Simulation summary

With HSEsol, we obtain for the (11-20) surface of AgCuCl2 (space group P3m1) (3.9 Å film) an EA of 3.37 eV.

With revTPSS, we obtain for a (100) slab of In$_2$AlN$_3$ (about 10 Å thick (on the ordered crystal's own axes), with Sb for the outermost In) a theoretical VBM–CBM gap of 1.87 eV.

With PBEsol, we obtain for N substituting for O in Li8HfO6 (space group R-3) (8.33% N) an a of 5.466 Å, a c-axis lattice parameter of 15.42 Å, an average distance from the impurity site to the 7 nearest atoms of 2.105 Å and a relative change in mean atomic volume of 1.436 %.

Calculations on CdCl2-type NiCl2 (space group R-3m) (under -4.5% of biaxial strain in the (0001) plane) with LDA yield a highest spin magnetic moment among all atomic sites of 1.388 Bohr magnetons. Experiment gives unstrained NiCl2 (CdCl2 type, R-3m) an ordered moment of 2.11 μB (for Ni).

With r2SCAN, we obtain for the (100) surface of TiVO$_4$ (space group I-4m2, no. 119) (7.5 Å film) an E$_{vac}$ − E$_{VBM}$ of 4.79 eV.

Calculations on substitutional oxygen on the nitrogen site (O$_\text{N}$) (site 4 of 4) in Pb$_3$Hf$_3$N$_8$ (space group Imm2, no. 44) (1 in 16) with r2SCAN (remark: doubtful: it includes the strain energy of another functional's geometry) yield a substitution energy E$_{sub}$ of -3.33 eV.

With PBE, we obtain for the (100) surface of Pb$_3$S$_2$Se (space group C2/m, no. 12) (6.4 Å film) a surface energy of 0.46 J/m^2.

Calculations on substitutional zinc on the indium site (Zn$_\text{In}$) in InSb (indium antimonide) (space group P3m1, no. 156) (1 in 18) with r2SCAN+D3(BJ) (remark: doubtful: it includes the strain energy of another functional's geometry) yield a substitution energy E$_{sub}$ of 0.47 eV.

Calculations on substitutional nitrogen on the oxygen site (N$_\text{O}$) (site 2 of 3) in SnSi$_2$O$_6$ (space group C2, no. 5) (1 in 24) with r2SCANh (remark: doubtful) yield a theoretical largest energy gap near the Fermi level of 2.307 eV.

With AM05, we obtain for a 2D sheet of AlIn$_2$GaSe$_4$ a conduction-band effective mass of 0.19 m_0.

With WC, we obtain for the (001) surface of B20 manganese monosilicide (4.5 Å film) a net magnetization of 1.09 μB/atom.

With PBEsol, we obtain for TaTe$_4$ (tantalum tetratelluride) (space group P4/mcc, no. 124) an average volume per atom of 28.5 Å³/atom. In the lab, TaTe4 (P4cc) shows a volume of 28.89 Å³/atom (diffraction).